With r2SCAN+U, we obtain for Mo₃Fe₂AgO₁₂ in P1̄ a net moment of 0.00 μB/atom.
With r2SCAN, we obtain for Ir₃Y₅(0001) in P6₃/mcm (same facet, different termination) a surface energy of 1.01 J/m2.
Calculations on Al₃Pd₄Ge in R3 with the RPA on the bulk modulus (on r2SCAN's orbitals) yield a bulk modulus by the RPA of 166 GPa.
Calculations on LiGe₂N₃ in Cmc2₁ with AFQMC on cohesion (with the RPA's size correction) yield a cohesive energy by AFQMC of 4.51 eV per atom and a share of the cohesive energy that comes from correlation of 47.6 %.
With r2SCAN+DMFT on the frontier bands at 600 K, paramagnetic, we obtain for Mo₂MgO₄ in Fd3̄m (bands: r2scan, kelvin: 600) a paramagnet's gap by DMFT on the frontier bands of 2.4 eV and a paramagnet's lasting local moment along one axis by DMFT on the frontier bands of 2.9 μB.
With r2SCAN, we obtain for AlCo₃Fe₂(100) in Cmmm a work function of 4.89 eV.
Calculations on ScSbS₄ in P1̄ with r2SCAN+rVV10 yield an energy of formation of -0.89 eV/atom.
Calculations on Y₅Ge₃ in P6₃/mcm with r2SCAN yield a net moment of 0.00 μB/atom.
With HSE06, we obtain for Cd₂Sb₂O₇ in C2/m a net moment of 0.00 μB/atom.
With DD-RSH-CAM with spin-orbit coupling, we obtain for YScO3 in Pnma a calculated excess of the least direct gap over the band gap by DD-RSH-CAM of 0.07 eV.
Calculations on α-Al₂O₃ in R3̄c with HSE06 yield an energy of formation of -3.15 eV/atom. Measurements on it find a formation enthalpy of -1675.7 kJ/mol (corundum, single crystal, 298.15 K, combustion calorimetry).
Calculations on CaNaCl₃ in R3̄ with r2SCAN yield a bulk modulus of 26 GPa.
With r2SCAN, we obtain for Tl₂O₃ in Ia3̄ a net moment of 0.00 μB/atom.
With HSE06, we obtain for Ca3CoRhO6 in R-3c a net moment of 0.00 μB/atom. Experiment gives it a saturation moment per atom of 0.3636 μB (in a saturating field, field-induced saturation magnetisation).
Calculations on Fe3Ge2 in R-3m with r2SCAN yield a volume of 13.8 Å³/atom.
Calculations on inverse perovskite BaLiF₃ with r2SCAN yield an energy of formation of -3.80 eV/atom.
Calculations on Sn₂ScLi in P4/mmm with ab initio molecular dynamics (r2SCAN, at a learned potential's melting point) yield a volume of the crystal at the calculated melting point, by ab initio dynamics of 22.90 Å³ per atom.
Calculations on AlMg₅Ca₅KSi₁₂O₃₆(110) in C2 with r2SCAN yield a surface energy of 1.11 J/m2.
With HSE06, we obtain for chromatite (CrCaO₄) a bulk modulus in HSE06 of 72.9 GPa, a shear modulus in HSE06 of 30 GPa and a Young's modulus in HSE06 of 80 GPa. When it is measured, the bulk modulus is 103.7 GPa (powder, energy-dispersive X-ray diffraction in a diamond anvil cell).
With HSE06, we obtain for GeS in Cmcm a calculated least direct gap of 1.47 eV and a calculated band gap with spin-orbit coupling of 0.82 eV. Experimentally, GeS (Pnma) has a smallest direct gap of 1.59 eV (single crystal, 295 K, photoreflectance) and a band gap of 1.77 eV (298 K).
Calculations on La2Rh3Ga in R-3m with r2SCAN yield a shear modulus of 41 GPa and a Young's modulus of 110 GPa.
With HSE06, we obtain for CaO₃ in P4̄2₁m a volume of 10.9 Å³/atom.
Calculations on Ti₂O₃ in C2/c with r2SCAN+U (remark: the magnetic order is undecided) yield a largest atomic moment of 0.64 μB and a magnetisation of 0.00 T.
With PBEsol+DMFT at 600 K, paramagnetic, we obtain for Fe7Si4O16 in P21/c a largest instantaneous local moment along one axis by DMFT of 4.80 μB and a paramagnet's largest lasting local moment along one axis by DMFT of 4.78 μB.
Calculations on MnBiO₃ in Pnma with r2SCAN yield a calculated band gap of 0.00 eV. When MnBiO3 (monoclinic distorted perovskite, C2/c) is measured, the band gap is 0.9 eV (powder, soft X-ray emission and absorption).
With r2SCAN, we obtain for Zr6Rh7Al16 in Fm-3m (remark: the magnetic order is undecided) a largest atomic moment of 0.17 μB, a magnetisation of 0.06 T and a size of the spin polarisation at Fermi level of 9 %.
Calculations on Zr₂S₃(131) in C2/m with PBEsol yield a work function of 3.99 eV.
Calculations on CaPt4Si2 in P42/mnm with r2SCAN yield a volume of 16.4 Å³/atom.
With r2SCAN, we obtain for CrBaS₂ in P4/nmm a volume of 24.4 Å³/atom.
Calculations on InSbTe₃ in R3m with HSE06 yield a calculated least direct gap of 0.87 eV and a calculated band gap with spin-orbit coupling of 0.15 eV.
With r2SCAN, we obtain for BeAg₂SiS₄ in Pc a density of 4.11 g/cm³, an energy above competing phases of 6 meV/atom and a cohesive energy of 3.91 eV/atom.
Calculations on D022 Ga₃Ta with the RPA on a reaction (on r2SCAN's orbitals, with some energies from r2SCAN) (remark: from its rivals) yield an energy given off on taking up N2 by the RPA of 3.10 eV per molecule.